DFT results

- fluorite-type strontium chloride (space group Fm-3m, no. 225): derived from diffusion Monte Carlo on cohesion (with LDA's fixed nodes) and from the RPA on formation and cohesion (on r²SCAN's orbitals) amount by which the random phase approximation underestimates the cohesive energy 0.22 eV atom⁻¹
- CuIn3Si2 (space group P1): DFT-r2SCAN V/N 21.9 Å3/atom
- Tl4SnS3 (space group Pna21): r²SCAN+rVV10 bulk modulus K 26 GPa
- tetragonal BeHgTe2 (space group P4_2/m, no. 84): r²SCAN+rVV10 bulk modulus K 12 GPa
- monoclinic GaP4Si2Zn (space group C2, no. 5): r²SCAN+rVV10 E_hull (compound itself excluded from the hull) 26 meV/atom
- orthorhombic CoO6Pd2Zr (space group Cmmm, no. 65): r²SCAN+U ΔE_f -1.64 eV atom⁻¹
- tetragonal BiMg2 (space group I4/mmm, no. 139), NSP calculation: r²SCAN+rVV10 mass density 5.76 g/cc, cohesive energy 2.28 eV atom⁻¹, electronic density of states at the Fermi level N(E_F) 0.208 per eV per atom
- orthorhombic CoSe2 (space group Pnnm): r²SCAN+rVV10 ΔE_f -0.36 eV atom⁻¹ [expt.: CoSe2 (phase not stated): formation enthalpy -118.4 kJ/mol (298.15 K, direct synthesis calorimetry)]
- Y2ZrGeSe6 (space group C2/m): r²SCAN+rVV10 computed E_gap 1.39 eV
- hexagonal BiGa3O6 (space group P6_3/mmc, no. 194): r²SCAN+rVV10 ΔE_f -1.65 eV atom⁻¹
- monoclinic F6SbSc (space group Pc, no. 7): r²SCAN+rVV10 magnetization M 0.00 μ_B/atom
- PdF4 (space group R-3): DFT-r2SCAN ΔE_f -1.32 eV atom⁻¹
- triclinic O21Sr7Ta4V2 (space group P1, no. 1): DFT-r2SCAN ΔE_f -3.23 eV atom⁻¹
- rhombohedral Be4C3Si (space group R-3m, no. 166): DFT-r2SCAN shear modulus μ 197 GPa, Young modulus 457 GPa
- tetragonal Au3LaZn5 (space group P4/mmm, no. 123): DFT-r2SCAN magnetization M 0.00 μ_B/atom
- hexagonal B4C3Ta2TiW2 (space group P-6m2, no. 187), (10-11)-oriented surface: DFT-r2SCAN specific surface energy 3.69 J m⁻²
- monoclinic In2O5Si (space group C2/c, no. 15): DFT-r2SCAN V/N 12.5 Å3/atom
- Ag2In2Te3S (space group C2): HSE06, with r²SCAN's spin-orbit correction computed absorber band gap in the cell 0.95 eV
- rhombohedral AlAs7Ga6 (space group R3m, no. 160): DFT-r2SCAN bulk modulus K 73 GPa
- orthorhombic CuPd2Rb2S4 (space group Fmmm, no. 69): r²SCAN+rVV10 V/N 23.8 Å3/atom
- Cu3FeSc2Rh2O9 (space group P-6m2): r²SCAN+U ΔE_f -1.84 eV atom⁻¹
- Ga2Ge2O4(CO3)2(O2) (space group C2): r²SCAN+rVV10 V/N 13.1 Å3/atom
- tetragonal C3Mn2V4 (space group P4/mmm, no. 123): DFT-r2SCAN V/N 10.5 Å3/atom
- trigonal Ac2O2Se (space group P-3m1, no. 164), (01-11)-oriented surface: r²SCAN+rVV10 specific surface energy 0.70 J m⁻²
- cubic Se4Sn3Sr (space group Pm-3m, no. 221), (110)-oriented surface: r²SCAN+rVV10 specific surface energy 0.46 J m⁻²
- cubic Co2FeNTi3 (space group Fd-3m, no. 227): DFT-r2SCAN shear modulus μ 116 GPa, Young modulus 290 GPa
- tetragonal AlGaK2S4 (space group I-4, no. 82): DFT-HSE06 computed E_gap 4.28 eV
- Li3FeN2 (space group Pmna): DFT-r2SCAN mass density 3.17 g/cc, cohesive energy 3.70 eV atom⁻¹
- rhombohedral N6SnW2Zr (space group R3, no. 146): r²SCAN+rVV10 ΔE_f -0.56 eV atom⁻¹
- tetragonal Fe3Ge4RhY2 (space group P-4m2, no. 115), (103)-oriented surface: DFT-r2SCAN specific surface energy 1.18 J m⁻²
- wurtzite aluminum arsenide (space group P6_3mc, no. 186): DFT-HSE06 computed E_gap 2.40 eV [expt.: AlAs (zinc blende, F-43m): band gap 2.1 eV (photoresponse of surface barrier contact)]
- cubic BeCu3 (space group Fm-3m, no. 225): DFT-r2SCAN shear modulus μ 35 GPa, Young modulus 98 GPa